Calculations on HfWO5 [Pmm2, No. 25] with DFT-PBE yield a calculated smallest valence-to-conduction band gap at the same k-point of 1.531 eV.
Calculations on 2H-CuAlO2 [P63/mmc] with DFT (r2SCAN) yield a lowest optical phonon frequency at Γ (imaginary shown as negative) of 76.72 1/cm.
With DFT-PBE, we obtain for InGa5PAs5 [Cm] (+1.5% biaxial strain in the (010) plane) a largest P–ligand distance in the first coordination shell of 2.589 Å and a lattice strain perpendicular to the (010) planes of -0.735 %.
Calculations on Ga3PAsSb [Imm2, No. 44] (biaxial ε_∥ = -0.5%, (001) plane) with PET-OMat-S+D3(BJ) (machine-learned potential) yield an average volume per atom of 23.7 Å³ per atom.
Calculations on Cd2SbCl [P3m1, No. 156] with PET-OMat-S (machine-learned potential) yield a lowest optical phonon frequency at Γ (imaginary shown as negative) of 39.61 1/cm.
Calculations on Mg5S4Te [R3m] with DFT-PBEsol yield a m_e* of 0.24 m₀.
When GaAs (F-43m) is measured, the volume is 22.59 Å³/atom (diffraction). Calculations on GaAs (gallium arsenide) [P63/mmc, No. 194] with MACE-MPA-0 (machine-learned potential) yield an average volume per atom of 19.5 Å³ per atom.
Calculations on Ti6Ni7Ga16 [Fm-3m] (at 6 GPa) with DFT-PBE yield a density of states within about 0.4 eV of the Fermi energy of 0.435 states/eV per atom.
With DFT (r2SCAN), we obtain for KBa2V3O9 [P-3m1, No. 164] a maximum spin magnetic moment on a single atom of 0.330 μ_B.
Calculations on Si2GeSn [R3m, No. 160] (uniaxially strained by +0.8% along [1-100]) with PET-MAD-S 1.6 (machine-learned potential) yield a lowest optical phonon frequency at Γ (imaginary shown as negative) of 63.28 1/cm.
Calculations on Cd4SSeTe2 [P3m1] (+2% uniaxial strain along [0001], other dimensions held) with optB88-vdW yield a total energy per atom referenced to zero strain of 2.567 meV/atom and a uniaxial stress (tension positive) of 1.271 GPa.
Calculations on Ti3VO8 [P-4m2, No. 115] with DFT-PBE (remark: doubtful) yield a density of states within about 0.4 eV of the Fermi energy of 0.243 states/eV per atom and a spin polarization around the Fermi energy of 87.71 %.